Computed values

crystal & symmetry & system & theory & volume [Å³ per atom] & expt. \\
\hline
Fe$_{6}$MgGe$_{4}$ & R$\bar{3}$m & - & DFT (PBE) & 13.2 & - \\
CuAl2-type In$_{2}$Ag & - & - & DFT (r2SCAN) & 22.4 & volume = 22.17 Å³/atom (diffraction) \\
MgLi$_{2}$O$_{2}$ & Fdd2 & - & DFT (r2SCAN) & 9.9 & - \\
LiNbO3-type ScFeO$_{3}$ & - & - & r²SCAN+rVV10 & 10.7 & - \\
cubic antiperovskite Sr$_{3}$SiO & Pm$\bar{3}$m & NSP calculation & DFT (r2SCAN) & 25.5 & Sr3SiO (Pnma): volume = 25.54 Å³/atom (diffraction) \\
VGaLi$_{2}$O$_{4}$ & I$\bar{4}$m2 & - & DFT (r2SCAN) & 8.7 & - \\
Li3Fe3Te2O12 & P2 & - & DFT (r2SCAN) & 10.5 & - \\
Mn$_{2}$SbO$_{6}$ & P4$_{2}$/mnm & - & r²SCAN+U & 10.5 & - \\